When Zr2HfBa3P6 in C2/m, #12 is calculated with HSE06, the V/N is 24.6 Å^3/atom.

When RhLaSi in P213, #198 is calculated with r²SCAN, the V/N is 21.8 Å^3/atom.

We ran SevenNet-l3i5 (machine-learned potential) on GaCdZnNO2 in P21, #4 and found that its V/N is 13.5 Å^3/atom.

When Ir8SiGe3 in Pm is calculated with MACE-MPA-0 (machine-learned potential), the V/N is 14.2 Å^3/atom.

When Ni8Pd2CoMn in P-1, #2 is calculated with PBEsol, the V/N is 11.3 Å^3/atom.

When LaMg4Sr3 in P4/mmm, #123 is calculated with PBEsol, the V/N is 33.7 Å^3/atom.

When MgCd2S3 in Cc, #9 is calculated with r²SCAN, the V/N is 24.4 Å^3/atom.

When body-centered cubic Ag is calculated with LDA, the V/N is 16.1 Å^3/atom. Measurements on Ag (Fm-3m) find a volume of 17.05 Å³/atom (293 K, diffraction).

We ran PET-OMat-S (machine-learned potential) on Sn3Ni in P63/m, #176 and found that its V/N is 22.8 Å^3/atom.

We ran PBEsol on NbCr6SnGe5 in P-6m2 and found that its V/N is 13.9 Å^3/atom.

When ordered Mg0.5Cd0.5SnO3 in R3, #146 is calculated with vdW-DF3-opt2, the V/N is 12.3 Å^3/atom.

When BiSc4Te3 in Cmmm, #65 is calculated with SevenNet-l3i5 (machine-learned potential), the V/N is 25.8 Å^3/atom.